Computed values

- CoSb3 skutterudite: revPBE+D3 cell volume per atom 22.4 Å³/atom [observed: volume = 23.05 Å³/atom (diffraction)]
- RbSn2Br5 (space group I4/mcm): MS2 cell volume per atom 32.9 Å³/atom
- VNa3B6O13 (space group P212121): optB88-vdW cell volume per atom 10.6 Å³/atom [observed: volume = 10.77 Å³/atom (273 K, diffraction)]
- orthorhombic WTe2: PBE0 cell volume per atom 28.7 Å³/atom
- Ni3S4 (space group Fd-3m): r²SCAN cell volume per atom 14.9 Å³/atom [observed: volume = 16.05 Å³/atom (diffraction)]
- CdHgSBr (space group Cmmm): GGA-PBEsol cell volume per atom 26.6 Å³/atom
- UB2 (space group P6/mmm): r2SCAN+D4 cell volume per atom 11.0 Å³/atom [observed: volume = 11.28 Å³/atom (diffraction)]
- pyrochlore Ti2Yb2O7: MS2 cell volume per atom 11.4 Å³/atom [observed: volume = 11.48 Å³/atom (293 K, diffraction)]
- IrSi3 (space group P63mc): SCAN cell volume per atom 15.1 Å³/atom [observed: volume = 13.57 Å³/atom (diffraction)]
- Ag2Y (space group I4/mmm): vdW-DF3-opt2 cell volume per atom 21.0 Å³/atom
- Heusler Ni2TiGa (space group Fm-3m): r2SCAN+D3 cell volume per atom 12.2 Å³/atom [observed: volume = 12.71 Å³/atom (diffraction)]
- K2CeP2O8 (space group I41/amd): SCAN cell volume per atom 15.9 Å³/atom [observed: volume = 15.86 Å³/atom (diffraction)]
- Fe2GeO4 (space group Fd-3m): LDA cell volume per atom 10.0 Å³/atom [observed: volume = 10.63 Å³/atom (diffraction)]
- HgF (space group I4/mmm): GGA-PBEsol cell volume per atom 18.4 Å³/atom [observed: volume = 18.25 Å³/atom (diffraction)]
- alpha-ZrSi (space group Pnma): LAK cell volume per atom 18.1 Å³/atom [observed: volume = 17.41 Å³/atom (diffraction)]
- InYBa2Se5 (space group Cmc21): GGA-PBEsol cell volume per atom 28.9 Å³/atom [observed: volume = 29.37 Å³/atom (153 K, diffraction)]
- Rh2S3 (space group Pbcn): vdW-DF3-opt2 cell volume per atom 15.7 Å³/atom [observed: volume = 15.54 Å³/atom (diffraction)]
- fluorite-type Ga2Au: vdW-DF-cx cell volume per atom 19.1 Å³/atom [observed: volume = 18.57 Å³/atom (diffraction)]
- Sb2O5 (space group C2/c): PET-OMat (a learned potential that was trained on PBE), at its own relaxed structure and not DFT's cell volume per atom 12.1 Å³/atom [observed: volume = 11.37 Å³/atom (diffraction)]
- Ga3Pr3Ge2O10S3 (space group P-62c): r2SCANh cell volume per atom 15.5 Å³/atom
- CsErZnTe3 (space group Cmcm): HSEsol cell volume per atom 34.9 Å³/atom [observed: volume = 35.01 Å³/atom (153 K, diffraction)]
- ZnBr2 (space group I41/acd): OFR2 cell volume per atom 28.9 Å³/atom [observed: volume = 29.42 Å³/atom (diffraction)]
- Sr2Si5N8 (space group Pmn21): GGA-PBEsol cell volume per atom 12.1 Å³/atom
- half-Heusler CdLiP: r2SCAN+rVV10 cell volume per atom 18.6 Å³/atom
- Cr2NiO4 (space group Fd-3m): revPBE+D3 (remark: D3 may have made this false) cell volume per atom 10.2 Å³/atom [observed: volume = 10.24 Å³/atom (302 K, diffraction)]
- C15 Bi2Rb: BEEF-vdW cell volume per atom 39.3 Å³/atom
- Sr2SnSe5 (space group P21212): MS2 cell volume per atom 27.3 Å³/atom [observed: volume = 26.77 Å³/atom (293 K, diffraction)]
- rock-salt VN (space group Fm-3m): RPBE cell volume per atom 8.9 Å³/atom [observed: volume = 8.79 Å³/atom (diffraction)]
- calcite CaCO3 (space group R-3c): PBE+D3 cell volume per atom 12.4 Å³/atom [observed: volume = 12.23 Å³/atom (298 K, diffraction)]
- γ-InSe (space group R3m): r2SCAN+D3 cell volume per atom 29.6 Å³/atom
- zinc-blende BeSe (space group F-43m): r²SCAN cell volume per atom 17.3 Å³/atom
- AlNdO3 perovskite (space group R-3c): BLYP cell volume per atom 11.2 Å³/atom [observed: volume = 10.69 Å³/atom (diffraction)]